HSE predicts that BaSrTiHfO6 (space group I-4) (+1% biaxial strain in the (110) plane) has a theoretical minimum direct energy gap of 4.051 eV.

PET-MAD-S 1.6 (machine-learned potential) gives In₃GaAsSb₃ (space group No. 25) a frequency of the lowest Γ-point optical mode (negative values denote imaginary frequencies) of 40.36 cm^-1.

GGA-PBE predicts that ordered PtGe₀.₅Si₀.₅ (space group No. 4) (in the Ni₂GeSi lattice) has a density of states within about 0.2 eV of the Fermi energy of 0.282 states/eV per atom.

GGA-PBEsol predicts that Mg₃CoF₈ (space group No. 65) (+2% isotropic strain within the (100) plane) has a volume per atom of 11 A^3/atom.

GGA-PBE predicts that In2GaAs3 (space group Imm2) (+1% biaxial strain in the (001) plane) has a longest As bond length in the first coordination shell of 2.682 angstrom and an out-of-plane strain ε⊥ for the (001) orientation of -1.041 %.

SCAN gives PbFe₂HfO₆ (space group No. 123) (6 GPa) (remark: doubtful) a largest single-site spin moment (m_max) of 2.127 μ_B.

GGA-PBEsol predicts that FeCoPdNi (space group Pmmm) (+3% uniaxial strain along [010]) has a longest Pd bond length in the first coordination shell of 2.605 angstrom and an average transverse strain of -1.073 %.

GFN1-xTB (tight binding) gives CuPt-ordered In₀.₅Ga₀.₅P (space group No. 160) (+1.5% strain applied along the [0001] axis) a volume per atom of 24 A^3/atom.

PET-OMat-S (machine-learned potential) predicts that SiO2 (space group Cc) has a volume per atom of 16 A^3/atom. When it is measured, the volume is 14.74 Å³/atom (diffraction).

PBE+D3(BJ)-ATM gives hexagonal close-packed Al (starting from hexagonal close packing) a volume per atom of 16 A^3/atom. Experimentally, Al (Fm-3m) has a volume of 16.60 Å³/atom (diffraction).

GGA-PBE predicts that In4AlGa3N7P (space group Pm) has a shortest center-to-vertex distance in the P coordination polyhedron of 2.281 angstrom and a longest P bond length in the first coordination shell of 2.468 angstrom.

GGA-PBE predicts that heazlewoodite (Ni₃S₂) (+3.6% equibiaxial strain in (112̄0), other strain components zero) has a mean NN distance of 2.293 angstrom, a shortest center-to-vertex distance in the Ni coordination polyhedron of 2.291 angstrom and a longest Ni bond length in the first coordination shell of 2.621 angstrom.

GGA-PBE predicts that V₇Os₆C₈ (space group No. 175) has a total magnetic moment per atom of 0.0 μB/atom.

GGA-PBEsol gives KCdSb (space group P4/nmm) (-0.75% uniaxial strain along [110]) a volume per atom of 31 A^3/atom.

GGA-PBE gives L12 PtNi₃ (space group No. 221) (6 GPa) a density of states within about 0.2 eV of the Fermi energy of 1.550 states/eV per atom, a spin polarisation in the vicinity of the Fermi level of -67.48 % and a largest single-site spin moment (m_max) of 0.712 μ_B.

GGA-PBEsol gives K2GeF6 (space group P-3m1) (-0.5% uniaxial strain along [0001]) a theoretical band-gap energy of 6.0 eV.

PET-OMAD-S (machine-learned potential) predicts that AlB2-type CaSi2 (space group P6/mmm) (remark: doubtful: the cell is unstable against strain in DFT) has an elastic stiffness constant C11 of 96.75 GPa, an elastic stiffness constant C12 of 98.94 GPa, an elastic stiffness constant C13 of 21.79 GPa, an elastic stiffness constant C33 of 97.06 GPa and an elastic stiffness constant C44 of 37.57 GPa.

DFT-LDA gives ScY2AlN4 (space group P-42m) a volume per atom of 14 A^3/atom.

GGA-PBE gives fcc Fe (remark: not the ground state) a volume per atom of 11 A^3/atom. When it is measured, the volume is 11.58 Å³/atom (diffraction).

r²SCAN gives orthorhombic SrZrO₃ (space group No. 62) (-2% strain applied along the [010] axis) a unit-cell parameter a of 5.867 angstrom, a length of lattice vector b of 8.054 angstrom, a cell parameter along the c axis of 5.835 angstrom, a D_calc of 5.465 g/cm3, a mean NN distance of 2.173 angstrom and a shortest center-to-vertex distance in the Sr coordination polyhedron of 2.503 angstrom. Experimentally, SrZrO3 (Pnma) has a = 5.817, b = 8.205, c = 5.796 Å (quoted experiment, on the paper's own axes). Experimentally, unstrained SrZrO3 (Pnma) has a density of 5.52 g/cm³ (theoretical (X-ray) density, alternative report).

rSCAN predicts that HfTi3Si4 (space group Pm) has a density of states within about 0.2 eV of the Fermi energy of 0.267 states/eV per atom.

DFT-LDA predicts that Na₂Zn₂CTe (space group No. 25) has a volume per atom of 20 A^3/atom.

r²SCAN gives NbReMo₂Se₈ (space group No. 44) a mh* (harmonic average over directions) of 0.863 mₑ.

DFT-LDA gives Cr3GaP (space group Pm-3m) an elastic stiffness constant C44 of 16.09 GPa, a largest single-site spin moment (m_max) of 2.204 μ_B and a Poisson's ratio (Voigt–Reuss–Hill average) of 0.314.